Computed values

crystal & space group & system & observed & method & calculated band gap [eV] \\
\hline
CaMgVI6 & P312 & +1% biaxial strain in the (0001) plane & - & HSE06+D3 & 3.96 \\
ordered Ga$_{0.75}$Al$_{0.25}$Sb & Amm2 & uniaxial [001] strain of +2.4% & - & HSEsol & 0.89 \\
K$_{3}$LuNb$_{2}$O$_{8}$ & P$\bar{3}$m1 & - & - & B3LYP+SOC & 6.28 \\
NiCu$_{2}$Al$_{3}$ & Cmmm & - & - & LDA & 0.00 \\
CdGaSbTe & Cm & - & - & PBEsol & 0.00 \\
AlB$_{3}$AsSb$_{3}$ & Pmm2 & - & - & LDA (VWN) & 0.57 \\
BaCaZn2Ga2 & P-3m1 & - & - & HSE06 & 0.00 \\
Zn$_{2}$Ga$_{2}$O$_{5}$ & R3m & -3% (10$\bar{1}$0) biaxial strain & - & LDA & 1.20 \\
ordered Sc$_{0.75}$Al$_{0.25}$N & C2/m & +1.5% (001) biaxial strain & - & PBEsol & 0.17 \\
Ta$_{3}$Sb & Pm$\bar{3}$n & - & band gap 0 eV (a metal, no gap) & PBEsol & 0.00 \\
Pt$_{4}$AlGa$_{3}$Ge$_{4}$ & P$\bar{4}$3m & uniaxial [001] strain of -2% & - & HSE06 & 0.00 \\
La3Zn2Si & Cmmm & - & - & r²SCAN & 0.00 \\